SrC4H4O6·H2O (P21): calculated and measured properties

Volume: calculated: r²SCAN+rVV10 9.81 Å³/atom | experiment: 10.15 Å³/atom (298 K, diffraction)